Calculated properties

We ran DFT (PBE) on a neutral P vacancy (next to 3 B and 1 Ga) in Ga2Al2BP5 [Cm] (30-atom cell) and found that its mean radial displacement of the defect's first coordination shell (positive outward) is 0.432 angstrom and its greatest distance moved by any host atom is 0.661 angstrom.
We ran DFT (PBEsol) on the (111) surface of Ru [Fm-3m] (15.4 Å film) (remark: doubtful: it includes the strain energy of another functional's geometry) and found that its surface energy σ is 2.76 J/m^2.
When a S(i)^× center in ZrSiS [P4/nmm, No. 129] (relative to the pure elements, supercell of 24 atoms) is calculated with RPBE (remark: doubtful: it includes the strain energy of another functional's geometry), the energy of formation is 5.27 eV.
We ran PET-MAD-S 1.6 (machine-learned potential) on a v(Cu)^× center in CuO [P42/mmc, No. 131] (Cu-rich environment, 32 atoms per supercell) and found that its energy of formation is 1.53 eV.
We ran DFT (PBEsol) on Ge3Sn3N8 [P-6] and found that its electron effective mass m* is 0.16 m0.
When a (001)-oriented Al2Ga surface [C2/c, No. 15] (11.5-Å-thick slab) is calculated with DFT (PBEsol), the surface energy σ is 0.86 J/m^2.
We ran MACE-MPA-0 (machine-learned potential) on the (100) surface of YRu2P2 [I4/mmm] (10.0 Å film) and found that its surface energy σ is 1.68 J/m^2.
We ran DFT (r2SCAN) on the (11-20) surface of CuPt-ordered In2PAs [R3m] (8.4 Å film) and found that its EA is 3.92 eV.
In experiments on bulk Ge2Sb2Te5 (hexagonal, P-3m1), the optical gap is 0.5 eV. When a (010)-oriented Ge2Sb2Te5 surface [Cm, No. 8] (6.0-Å-thick slab) is calculated with DFT (PBEsol), the calculated direct band gap is 0.523 eV.
We ran PET-MAD-S 1.6 (machine-learned potential) on Sn substituting for Si in LaCuSi [P63/mmc] (1 in 8) and found that its ΔE_sub is 0.24 eV.
We ran DFT (PBE) on a N(C) center in orthorhombic Co2C [Pnnm, No. 58] (doped with 12.5% nitrogen and biaxially strained by +3.6% in the (001) plane) and found that its net spin magnetization integrated over the cell is 1.672 μ_B and its largest on-site spin moment is 0.147 μ_B.
When Cs8N2BrCl [F-43m, No. 216] is calculated with DFT (PBEsol) (remark: doubtful: the cell and its end members may not have kept one structure), the mixing energy relative to Cs4NBr and Cs4NCl in the P-43m structure is 1.599 meV atom⁻¹.
We ran DFT-LDA on a (010)-oriented NbTaLi2O6 surface [Amm2, No. 38] (6.6-Å-thick slab) and found that its EA is 4.25 eV.
When a (11-20)-oriented ScP surface [P63/mmc, No. 194] (5.5-Å-thick slab) is calculated with DFT (PBEsol) (remark: doubtful), the work function Φ is 4.22 eV.
When VRu3Zr3Si2 [P-62m, No. 189] is calculated with DFT (PBE), the density of states within about 0.4 eV of the Fermi energy is 0.631 states/eV per atom.
When a Cu(Pt) center in half-Heusler PtTiGe [F-43m, No. 216] (sublattice concentration 1/8) is calculated with PET-OMat-S+D3(BJ) (machine-learned potential), the ΔE_sub is 1.91 eV.
When W2CdZn5N8 [P1, No. 1] is calculated with DFT-LDA (remark: doubtful: it includes the strain energy of another functional's geometry), the E_f is -0.62 eV/atom.
We ran PBE+D3(BJ) on NbScPTe2 [R3m, No. 160] and found that its unit cell dimension a is 3.656 angstrom, its c-axis lattice parameter is 28.84 angstrom, its density is 6.326 g cm⁻³, its average nearest-neighbor distance ⟨dNN⟩ is 2.657 angstrom and its mean layer spacing is 9.615 angstrom.
In experiments on Sn3N4 (Fd-3m), the ionisation energy is 5.9 eV (film). We ran BLYP on a (0001)-oriented beta-Sn3N4 surface [P63/m, No. 176] (8.6-Å-thick slab) and found that its VBM depth below vacuum is 5.53 eV.
We ran hybrid DFT (HSE06) on Hf3TiO8 [I-42m] and found that its calculated max. energy gap near EF is 5.040 eV and its calculated gap between the highest occupied and lowest unoccupied levels is 5.040 eV.
We ran optB86b-vdW on a Mn(Ti) center in fcc Ti (sublattice concentration 1/27) (remark: doubtful: it includes the strain energy of another functional's geometry) and found that its ΔE_sub is 0.36 eV.
When an As(S) center in B3 BeS (6.25% As doping) is calculated with DFT (r2SCAN) (remark: doubtful), the net spin magnetization integrated over the cell is 0.109 μ_B and the largest on-site spin moment is 0.018 μ_B.
When undoped ZrSSe (alloy, P-3m1) is measured, the band gap is 1.32 eV (optical absorption). When a N(S) center in ZrSSe [C2/m, No. 12] (25% N doping) is calculated with r²SCAN+D3(BJ)-ATM, the calculated max. energy gap near EF is 0.897 eV and the calculated gap between the highest occupied and lowest unoccupied levels is 0.000 eV.
We ran DFT (PBEsol) on an As(In)^× center (site 3 of 3) in ordered In0.75Al0.25As [R3m, No. 160] (supercell size: 32 atoms) and found that its calculated gap between the highest occupied and lowest unoccupied levels is 0.000 eV.